DFT results

TlInSe2O6F2 (Pm, no. 6); HSEsol+SOC; hole effective mass (harmonic mean over directions) 1.323 mₑ; highest phonon frequency at q = 0 for the cell used in the calculation 893.2 cm^-1
NbWIr6 (P-6m2, no. 187); rMS-RPBEl; N(E) within ~0.2 eV of EF 0.426 states/eV per atom
TaW2Mo2 (I4/mmm, no. 139); MACE-MPA-0 (machine-learned potential); min. optical phonon freq. at Γ (imag. as negative) 99.99 cm^-1
lanthanum yttrium oxide (LaYO3) (Imma, no. 74); PBEsol; atomic volume 15.1 Å^3/atom
CaAl2Si2-type BaCd2As2 (P-3m1); r²SCAN; atomic volume 27.8 Å^3/atom
ordered Cd0.25Zn0.75O (P-4m2, no. 115), +0.5% [001] uniaxial strain; r²SCAN; calculated Eg 0.65 eV; vs expt.: Cd0.25Zn0.75O (alloy, P63mc): band gap 2.46 eV (film, near-band-edge luminescence)
Ba2LiAuAs2 (P-6m2, no. 187); PBEsol; N(E) within ~0.2 eV of EF 0.025 states/eV per atom; polycrystalline shear modulus in the Voigt-Reuss-Hill approximation 31.56 GPa; Young's modulus E in the Hill approximation 78.02 GPa; elastic tensor component C11 105.6 GPa; elastic tensor component C12 33.99 GPa; elastic tensor component C13 26.63 GPa
Rb2SnBrI3 (Immm, no. 71), keeping the Cs2SnBrI3 lattice; GW (G0W0@HSE06); calculated Eg 2.21 eV
LiAgB2S4 (I-4, no. 82); r2SCANh; calculated Eg 2.96 eV
Co3Ir (P-6m2, no. 187); LDA; N(E) within ~0.4 eV of EF 1.310 states/eV per atom; spin polarisation near the Fermi level -9.72 %; largest local spin magnetic moment μ_spin 1.607 μB
TaTi2SiC4 (P3m1, no. 156); HSE06; N(E) within ~0.2 eV of EF 0.246 states/eV per atom
CsNaHgTe2 (I-4m2, no. 119); r²SCAN; min. optical phonon freq. at Γ (imag. as negative) 41.31 cm^-1
B2Ga4As3Sb3 (P3m1, no. 156); r²SCAN (remark: metallic, and in good metals electrons carry most of the heat; the lattice part leaves out scattering by electrons, so may be too high); min. optical phonon freq. at Γ (imag. as negative) 36.02 cm^-1; κl,avg (300 K) 4.398 W/(m·K); lattice thermal conductivity perpendicular to the c axis at room temperature 4.072 W/(m·K); mean κ_lat of the monoisotopic crystal at room temperature 4.430 W/(m·K)
Ca4Pt (P2/m); HSE06; min. optical phonon freq. at Γ (imag. as negative) 59.33 cm^-1
NiAuTe (P4/nmm, no. 129); PBEsol (remark: without LO-TO splitting); highest optical phonon frequency at Γ 178 cm^-1
CoPtAl2 (P2_1, no. 4); HSE06; ΔEf -0.89 eV atom⁻¹
ordered Hf0.25Zr0.5Ti0.25N (Pmmm, no. 47); GAM; N(E) within ~0.2 eV of EF 0.383 states/eV per atom
2Ha-tantalum diselenide; r2SCAN+D3(BJ); a 3.447 Å; c 12.97 Å; density 8.428 g/cm3; mean nearest-neighbour distance 2.591 Å; shortest Se–X distance (X in the first shell) 2.591 Å; maximum distance from Se to its first-shell neighbors 2.591 Å; vs expt.: a = 3.434, c = 12.692 Å (2H), density 8.66 g/cm³ (2H)
CaMgScIn (F-43m, no. 216); r²SCAN; a 7.397 Å; density 3.679 g/cm3; mean nearest-neighbour distance 3.203 Å
VNi5 (C2/m, no. 12), +0.5% [001] uniaxial strain; HSE06; N(E) within ~0.2 eV of EF 0.514 states/eV per atom; E(ε) − E(0) 0.142 meV atom⁻¹; longitudinal stress in uniaxial tension (+) or compression (−) 0.984 GPa
V4NiPd (Cmmm, no. 65); r²SCAN; ΔEf -0.15 eV atom⁻¹
YScCS (R3m, no. 160); HSE06; calculated direct band gap 0.979 eV
Ta3Pb (Cmcm, no. 63); r²SCAN; min. optical phonon freq. at Γ (imag. as negative) 42.13 cm^-1
ScBC (P6_3/mmc, no. 194); PBEsol; ρλ figure of merit for c-axis transport 17.02 10⁻¹⁶ Ω m²